Simulation summary

According to MACE-MPA-0 (machine-learned potential), ZrMoSiN in R3m, rhombohedral has a cell volume per atom of 14.4 Å³ per atom.
At the PBE+D3(BJ) level, WTiS3Se in Cm, monoclinic shows a crystal density of 6.205 g/cm3, an average nearest-neighbor distance ⟨dNN⟩ of 2.422 Å, a lattice constant a of 23.80 Å, a b of 3.230 Å, a lattice constant c of 5.680 Å and a cell angle beta (conventional cell) of 94.02 °.
Experimentally, Mn (I-43m) has an ordered moment of 0.6 μB (for Mn). According to DFT-PBEsol, Mn in Im-3m, cubic (remark: not the ground state) has a near-Fermi-level density of states (DOS, window half-width ≈ 0.2 eV) of 2.068 states/eV per atom, an average electron speed at the Fermi level of 2.668 10⁵ m/s, a DOS spin polarization near EF of 46.30 % and a max. atomic spin moment ms of 0.752 Bohr magnetons.
At the DFT-PBE level, ordered FeGa1.5Al1.5 in P2/m, monoclinic (+1.5% equibiaxial strain in (001), other strain components zero) shows an average in-plane normal stress (+ tensile, − compressive) of 3.461 GPa.
At the DFT-r2SCAN level, YbMn2Sb2 in P-3m1, trigonal (remark: doubtful: it includes the strain energy of another functional's geometry) shows an E_f of -0.64 eV/atom.
At the rSCAN level, InGa5N3Sb3 in Cm, monoclinic shows a near-Fermi-level density of states (DOS, window half-width ≈ 0.4 eV) of 0.193 states/eV per atom.
According to DFT-PBE, Li2Al2SiGe3O12 in P1 has a lattice constant a of 5.436 Å, a b of 6.523 Å, a lattice constant c of 6.581 Å, a crystal density of 3.892 g/cm3 and an average nearest-neighbor distance ⟨dNN⟩ of 1.765 Å.
According to TPSS, CaOsS3 in Pm-3m, cubic (remark: doubtful: it includes the strain energy of another functional's geometry) has a total-energy difference E − E_I4/mcm of 305.9 meV/atom.
According to PBEsol+SOC, alpha-MoSi2 (+1.5% equibiaxial strain in (110), other strain components zero) has a calculated Eg of 0.00 eV.
According to DFT-PBE, Sr2ScS3F in I4mm, tetragonal (remark: doubtful) has an electron effective mass of 0.40 m_0.
According to DFT-PBE, ordered MgCuSi0.5Ge0.5O4 in Imm2, orthorhombic has a total magnetic moment per atom of 0.14 μB/atom.
According to DFT-PBE, SnGe4Si in P3m1, trigonal has a K0 of 57 GPa.